First-principles data

Task: estimate the SevenNet-0 (machine-learned potential) result for Cu₂MgZn₄ [R-3m, #166].
Answer: elastic stiffness c11 120.4 GPa, elastic stiffness c12 76.88 GPa, elastic stiffness c13 53.58 GPa, elastic stiffness c33 88.48 GPa and elastic stiffness c44 6.03 GPa

Task: estimate the HSE06 hybrid DFT result for Se incorporated on the In sublattice in delafossite copper indium oxide [R-3m, #166] (site fraction 1/7).
Answer: calculated largest spacing between adjacent energy levels near the Fermi level 1.907 eV and calculated ε(lowest unoccupied) − ε(highest occupied) 0.000 eV

As measured, Ag3PO4 (cubic H2_1, P-43n) has a refractive index of 1.975 (at 589 nm).
Task: estimate the HSE12s result for Ag₃PO₄ (silver(I) phosphate) [R3c, #161].
Answer: onset of the high-absorption region (α ≥ 10/μm) 4.540 eV, reflectance R at λ = 589 nm 10.27 %, index of refraction at 589 nm 1.943, Im(ñ) at 589 nm 0.000, index of refraction at 193 nm 2.250 and Im(ñ) at 193 nm 0.512

Task: estimate the DFT (PBEsol) result for Zr substituting for Ta (site 2 of 2) in Ta3W4Mo [P4/mmm] (1 in 12).
Answer: N(E) within ~0.4 eV of EF 0.571 states/eV per atom

Q: What does PBEsol+D3(BJ) give for the (001) surface of BeAs2 [P21/c] (11.0 Å film)?
A: The CBM depth below vacuum is 4.67 eV.

Q: What does HSE06 hybrid DFT give for Al3Ga5N4P4 [P1]?
A: The average distance between each Al atom and its closest neighbour is 1.922 angstrom.

Task: estimate the r2SCAN meta-GGA result for a neutral Ge vacancy defect in Ge₂La₅Sn [Fmmm, #69] (32-atom simulation cell).
Answer: N(E) within ~0.4 eV of EF 1.125 states/eV per atom

Task: estimate the DFT (PBEsol) result for the (001) surface of Ni₄P₂Yb [P4₂/mnm, #136] (3.5 Å thick layer).
Answer: WF 4.06 eV

Task: estimate the DFT-LDA result for a neutral Ag vacancy defect (4-fold site) in Ag₃As₂O₈ [P-1, #2] (26-atom simulation cell).
Answer: N(E) within ~0.4 eV of EF 0.330 states/eV per atom

Task: estimate the TM result for V substituting for Ta (site 1 of 3) in Ta6MoC7 [C2/m] (1 in 18) (remark: doubtful: it includes the strain energy of another functional's geometry).
Answer: energy of substitution 0.50 eV

Task: estimate the r2SCAN meta-GGA result for P₂ScTi₂Zr [I4mm, #107].
Answer: N(E) within ~0.2 eV of EF 0.673 states/eV per atom

Q: What does DFT (PBEsol) give for B incorporated on the C sublattice in Au₃C₆KN₆Ni [P312, #149] (site fraction 1/12)?
A: The cell spin magnetic moment is 3 Bohr magnetons and the maximum atom-resolved spin moment is 1.557 Bohr magnetons.

Q: What does AM05 give for C₂MnPtV₄ [Immm, #71] (remark: doubtful: it includes the strain energy of another functional's geometry)?
A: The enthalpy of mixing ΔH_mix from the Immm end members V₅PtC₂ and Mn₅PtC₂ is -115.3 meV/atom.

Q: What does r2SCAN+rVV10 give for Al incorporated on the Fe sublattice in CoFe [P-6m2, #187] (site fraction 1/18)?
A: The N(E) within ~0.4 eV of EF is 0.994 states/eV per atom, the DOS spin polarization near EF is -71.40 % and the maximum atom-resolved spin moment is 2.834 Bohr magnetons.

In experiments on undoped Sr2ScO3F (K2MgF4-type layered perovskite, I4/mmm), the band gap is 5.38 eV (powder, diffuse reflectance spectroscopy).
Q: What does DD-RSH-CAM give for a neutral Sr vacancy (5-fold site) in Sr2ScO3F [P4/nmm] (28-atom cell) (remark: doubtful: the run may have ended in a false, metastable or unconverged electronic or spin state)?
A: The calculated largest spacing between adjacent energy levels near the Fermi level is 3.672 eV, the calculated ε(lowest unoccupied) − ε(highest occupied) is 0.000 eV and the maximum atom-resolved spin moment is 0.468 Bohr magnetons.

Q: What does HSE06 hybrid DFT give for neutral Ru on the Cr site in CrN₂Nb₂Ru [P4mm, #99] (relative to the pure elements, supercell of 24 atoms) (remark: doubtful: it includes the strain energy of another functional's geometry)?
A: The defect formation enthalpy ΔHf is -0.35 eV.